Computed values

* Bi2OS2 (P4/nmm): r2SCAN+rVV10 B_0 72 GPa
* orthorhombic CuSrO2: r²SCAN calculated band-gap energy 1.12 eV [expt.: band gap 1.42 eV (single crystal, 300 K, polarized absorption)]
* BaAl2O7B2 (R32): r²SCAN lattice thermal conductivity along the a axis at 300 K from the Boltzmann transport equation with r2SCAN 1.68 W m-1 K-1, κ_lat,b (300 K, BTE, r2SCAN) 1.68 W m-1 K-1, lattice thermal conductivity κ_L in the c direction at 300 K from the phonon BTE with the r2SCAN functional 0.92 W m-1 K-1, r2SCAN BTE mean free path Λ_50 at 50% thermal conductivity accumulation at 300 K 1.2 nm, direction-averaged phonon thermal conductivity of the isotopically pure crystal at 300 K from the Boltzmann transport equation with r2SCAN 1.43 W m-1 K-1, proportion of heat-carrying phonon scattering due to four-phonon interactions in an r2SCAN BTE calculation at 300 K 44.2 %
* Mo2Y5O12 (C2/m): r²SCAN formation energy from the elements -3.35 eV atom⁻¹
* lanthanum tantalate (LaTaO4) (Cmc21), carriers: electrons: HSE06 without spin-orbit coupling, over all directions average electron effective mass 1.50 m0
* PbGe2I6 (P-31m), carriers: holes: HSE m_h* in the lightest direction (HSE06) 0.76 m0, largest principal hole effective mass (HSE06) 1.05 m0, density of states effective mass of holes calculated with the HSE06 hybrid functional 0.90 m0, assured m*_DOS,h (HSE06) 0.90 m0, N_v*K* for holes (HSE06) 0.9, assured hole Fermi surface complexity factor (HSE06) 0.9
* AgMg2InS4 (Pmn21), (010) surface: r2SCAN+rVV10 surface formation energy 0.65 J/m²
* NiCeTeO6 (P42nm): r2SCAN+U (remark: without scattering by spins) r2SCAN+U phonon thermal conductivity in the a direction at 300 K from Boltzmann transport theory 4.14 W m-1 K-1, lattice thermal conductivity along the b axis at 300 K (BTE, r2SCAN+U) 4.14 W m-1 K-1, c-axis lattice thermal conductivity at 300 K from the Boltzmann transport equation with r2SCAN+U 3.43 W m-1 K-1, largest eigenvalue of κ_lat (r2SCAN+U, phonon BTE, T = 300 K) 4.14 W m-1 K-1, average lattice thermal conductivity of the isotopically pure crystal at 300 K (BTE, r2SCAN+U) 3.93 W m-1 K-1
* HfCrB4 (Cmmm): r²SCAN maximum local magnetic moment 1.20 Bohr magnetons, saturation magnetisation μ_0M_s 0.00 T, abs((N_↑ − N_↓)/(N_↑ + N_↓)) at E_F 0.00 %, energy by which FM order is favored over the best competing order -15 meV per magnetic atom
* (0001) Ru2BiO6 surface (P-31m): r²SCAN surface formation energy 0.66 J/m²
* Al3IrSc3Ge2 (P-62m), spin-orbit: if heavy: the Boltzmann equation for a metal (on r2SCAN's electron-phonon coupling, with PBEsol's spin-orbit correction) resistivity due to phonon scattering at 300 K, calculated with the r2SCAN functional and any correction for spin-orbit interaction 43.39 uOhm cm, ρ_el-ph (T = 300 K, lowest-resistivity direction) 39.76 uOhm cm, electrical resistivity anisotropy ratio (max/min) 1.14, electron mean free path λ at 300 K (r2SCAN, with any SOC correction) 8.1 nm, r2SCAN Drude scattering time τ of electrons at 300 K, including any SOC correction 14.8 fs, line resistivity at 8 nm linewidth and 300 K (square cross-section, r2SCAN with any spin-orbit coupling correction) 55.1 uOhm cm
* (102) AlAg2BSe4 surface (I-4): r2SCAN+rVV10 surface formation energy 0.52 J/m²
* Ag2SiSe3 (Cc): r²SCAN crystal density 5.57 g/cm3, energy relative to competing phases 11 meV atom⁻¹, cohesion energy 3.34 eV atom⁻¹
* Mg2Si2AsP3 (C2): Boltzmann equation in r2SCAN coherence fraction κ_C/(κ_P + κ_C) at 300 K from r2SCAN BTE calculations 0.53 %, r2SCAN Boltzmann-transport lattice thermal conductivity anisotropy (highest/lowest direction) at 300 K 1.21, r2SCAN BTE phonon thermal conductivity κ_ph in the direction of poorest heat conduction at 300 K 18.42 W m-1 K-1, average frequency-normalised phonon broadening at 300 K at the r2SCAN level 0.6 %, average lattice thermal conductivity at 300 K (r2SCAN) 19.91 W m-1 K-1
* MoAlGe (Fdd2): r²SCAN net magnetic moment μ 0.00 Bohr magnetons per atom
* Ti3C2 (R-3m), (0001) surface: r²SCAN surface formation energy 1.90 J/m²